rhombohedral ScNbPS₂ (#160), (0001) in-plane biaxial strain of -1%; DFT-r2SCAN; density of states within about 0.2 eV of the Fermi level 0.412 states/eV per atom
rhombohedral Fe₂Co₄InAl (#166), (0001) in-plane biaxial strain of +1.2%; DFT (LDA); net moment 1.3 μB per atom
tetragonal Na₂AuAlCl₆ (#123); PET-MAD-S 1.6 (machine-learned potential); volume 26 Å³ per atom
trigonal LaLuO₃ (lanthanum lutetium oxide) (#156); PBE+D3(BJ) (remark: without LO-TO splitting); top optical phonon 515 cm⁻¹
WSe₂ (tungsten diselenide), freestanding sheet; PET-MAD-S 1.6+D3(BJ) (machine-learned potential) (remark: without LO-TO splitting); top optical phonon 305 cm⁻¹
NbTa5C6 (P-3m1); PET-OMAD-S (machine-learned potential); elastic constant C44 203.2 GPa
orthorhombic HfNb₂VO₈ (#65), under uniaxial strain of +1.6% in the [001] direction; optB86b-vdW; net moment 0.2 μB per atom
SnVGe2 (P-4m2); DFT (LDA); net moment 0.2 μB per atom
Na2S (Pnma); DFT-PBE; energy relative to the Fm-3m structure 39.87 meV/atom
tetragonal GeBiSbTe₄ (#119); DFT-PBEsol; volume 32 Å³ per atom
monoclinic Nb₂TiVO₈ (#8); MACE-MPA-0 (machine-learned potential) (remark: without LO-TO splitting); top optical phonon 754 cm⁻¹
La5AlO9 (R3); SevenNet-l3i5+D3(BJ) (machine-learned potential); shear modulus (Hill average) 18.65 GPa; Young's modulus (Hill average) 52.70 GPa; elastic constant C11 171.3 GPa; elastic constant C12 98.74 GPa; elastic constant C13 70.97 GPa; elastic constant C33 117.0 GPa
Pd (palladium), pressurized to 3 GPa; GFN1-xTB (tight binding); volume 16 Å³ per atom [experimental value: Pd (Fm-3m) at ambient pressure: volume 14.71 Å³/atom (diffraction)]
rhombohedral CoAl (cobalt aluminide) (#166), under uniaxial strain of +1.5% in the [112̄0] direction; SevenNet-0 (machine-learned potential); volume 13 Å³ per atom
cubic chromium mononitride; DFT-PBEsol (remark: not the ground state); density of states within about 0.2 eV of the Fermi level 1.159 states/eV per atom; mean Fermi velocity 2.516 10⁵ m/s; spin polarisation near the Fermi level 55.36 %; shear modulus (Hill average) 99.92 GPa; Young's modulus (Hill average) 260.4 GPa; elastic constant C11 455.8 GPa [experimental value: Young's modulus 400 GPa (298 K); CrN (Fm-3m): C11 540 GPa (film, X-ray diffraction strain analysis of a polycrystalline coating)]
trigonal ordered ZnS₀.₅Se₀.₅ (#156), (0001) in-plane biaxial strain of +0.5%; DFT-PBE; lattice constant a 3.965 Å; lattice constant c 6.462 Å; density 4.563 g/cm³; mean distance to the nearest neighbour 2.395 Å; shortest distance from Se to its first shell of neighbours 2.456 Å; longest distance from Se to its first shell of neighbours 2.488 Å
tetragonal GaNO₄ (#82); DFT (LDA); hole mass (harmonic mean over directions) 2.570 m_e; shear modulus (Hill average) 24.50 GPa; Young's modulus (Hill average) 64.78 GPa; elastic constant C11 97.91 GPa; elastic constant C12 27.85 GPa
monoclinic WTaCN (#6), (001) in-plane biaxial strain of +4.5%; DFT-r2SCAN; longest distance from W to its first shell of neighbours 2.300 Å; strain normal to the (001) plane -2.089 %
rhombohedral ordered ZnS₀.₆Se₀.₄ (#160); DFT (LDA); volume 20 Å³ per atom
orthorhombic lanthanum manganite; DFT-r2SCAN; longest distance from La to its first shell of neighbours 2.800 Å
hexagonal SnReS₂Te₂ (#187); DFT-PBE; net moment 0.0 μB per atom
trigonal InGa₂P₃ (#156); PET-MAD-S 1.6 (machine-learned potential); bulk modulus 73 GPa
orthorhombic PtPd₂ (#65); EAM (force field); volume 15 Å³ per atom
Mn2Co4GeSb (R-3m), -1% biaxial strain in the (0001) plane; DFT-PBE; density of states within about 0.2 eV of the Fermi level 0.258 states/eV per atom; spin polarisation near the Fermi level 83.38 %; largest spin moment on one atom 3.449 μB